NiCu₃(001) surface (space group Pmmn), 12.9 Å thick film by PBEsol (remark: doubtful) -> density of states within about 0.2 eV of the Fermi level 0.440 states/eV per atom
AgMnSe2 (space group P-3m1), (11-20) surface, 7.5 Å film by r2SCAN -> surface energy 0.5 J/m2
Sc2Se3 (space group P-3m1), sheet, 2 layers by SCAN+rVV10 -> cleavage energy 0.2 J/m2
Ba₂AgO₄(001) surface (space group I4/mmm), 12.9 Å thick film by r2SCAN -> density of states within about 0.2 eV of the Fermi level 0.144 states/eV per atom
CaGd₂O₄ (space group Fd-3m), neutral V_O, 28-atom simulation cell by r2SCAN -> net spin moment of the cell 56 μB, largest spin moment on one atom 6.919 μB
VCr3 (space group Cmcm), (110) surface, 9.3 Å film by r2SCAN -> surface energy 3.6 J/m2
Ta₅W₄Zn(101) surface (space group P4/mmm), 12.7 Å thick film by r2SCAN+SOC (remark: doubtful: it includes the strain energy of another functional's geometry) -> surface energy 3.4 J/m2
inverse Heusler Fe₂CoAl(110) surface, 6.0 Å thick film by HISS (remark: doubtful: it includes the strain energy of another functional's geometry) -> surface energy 1.3 J/m2
Ga₂AlAs₃ (space group P31m) by GAM (remark: doubtful: it includes the strain energy of another functional's geometry) -> formation energy -0.1 eV/atom
HgZn₇Se₈ (space group Pm), P_Se (site 3 of 8), 1/16 substitution by r2SCAN (remark: doubtful) -> net spin moment of the cell 0.429 μB, largest spin moment on one atom 0.095 μB
MgTaPt2 (space group P4/mmm), (110) surface, 6.1 Å film by r2SCAN -> work function 4.4 eV
thortveitite-type manganous pyrophosphate (space group C2/m) by r2SCAN (remark: not the ground state) -> lattice constant a 6.636 Å, lattice constant b 8.569 Å, lattice constant c 4.545 Å [lab value: a = 6.62, b = 8.578, c = 4.538 Å (powder, 296 K, X-ray diffraction, on the paper's own axes)]
GeBi4S7 (space group Cm), neutral Bi vacancy (site 4 of 4), 36-atom cell by M06-SX (remark: doubtful) -> calculated widest gap near the Fermi level 0.999 eV
KSrBr₃ (space group R-3), neutral V_Br, 30-atom simulation cell by r2SCAN -> net spin moment of the cell 1 μB, largest spin moment on one atom 0.059 μB
TiRu₃Al₂(010) surface (space group Cmmm), 12.7 Å thick film by OFR2 -> density of states within about 0.2 eV of the Fermi level 0.802 states/eV per atom
Ba₅CaMg₄(110) surface (space group P4/mmm), 12.2 Å thick film by r2SCAN -> work function 2.5 eV